Within vdW-DF3-opt1, Ge₇Si (Cm, no. 8) is found to have a volume of 22.5 Å³ per atom.

Within hybrid DFT (HSE06), ScCuSe₂ (P4̄2₁m, no. 113) is found to have a volume of 20.3 Å³ per atom.

Cd₂MnI₅Cl (Cm, no. 8) (under uniaxial strain of +3% in the [100] direction, other dimensions fixed) was studied in rVV10, where its largest spin moment on one atom equals 4.397 μB, its energy relative to the unstrained cell equals 3.918 meV/atom and its uniaxial stress, positive in tension equals 1.168 GPa.

Sc8Se7S5 (C2) was studied in DFT (LDA), where its mean electron mass equals 0.37 electron masses.

TlPF₆ (R3̄m, no. 166) was studied in DFT (r2SCAN) (remark: without LO-TO splitting), where its top optical phonon equals 797 cm⁻¹.

La4Ga2Si3Ge3 (C2) was studied in DFT (r2SCAN), where its volume equals 23.0 Å³ per atom.

Within PET-OMat-S (machine-learned potential), YScIn₂N₄ (R3m, no. 160) (uniaxially strained by -2% along [0001]) is found to have a volume of 12.9 Å³ per atom.

Sc₄AuZn₃ (P4/mmm, no. 123) was studied in DFT-PBEsol (remark: without LO-TO splitting), where its top optical phonon equals 244 cm⁻¹.

Pd₆In₃Hf₂Ga (Cmmm, no. 65) was studied in DFT-PBEsol, where its density of states within about 0.4 eV of the Fermi level equals 0.374 states/eV per atom, its shear modulus (Hill average) equals 39.17 GPa, its Young's modulus (Hill average) equals 107.8 GPa, its highest zone-centre vibration of the computed cell equals 178.2 cm⁻¹, its energy of mixing from Pd2InHf and Pd2InGa in the P4/mmm structure equals -14.92 meV/atom and its Poisson's ratio (Hill average) equals 0.376.

MgAg₂Al₂ (C2/m, no. 12) (at a pressure of 1.5 GPa) was studied in hybrid DFT (HSE06), where its lowest optical phonon at the zone centre (negative if imaginary) equals 66.70 cm⁻¹.

hexagonal CdSe (under uniaxial strain of +1.5% in the [112̄0] direction, other dimensions fixed) was studied in hybrid DFT (HSE06), where its computed smallest direct gap equals 1.517 eV. Experiment gives unstrained CdSe (P63mc) a band gap of 1.73 eV (bulk).

BaPd2As2 (P4/mmm) was studied in DFT (r2SCAN), where its lattice constant a equals 4.375 Å, its lattice constant c equals 5.817 Å, its density equals 7.456 g/cm³ and its mean distance to the nearest neighbour equals 2.740 Å. Experiment gives it a = 4.344, c = 5.754 Å (CeMg2Si2-type, primitive tetragonal, powder XRD).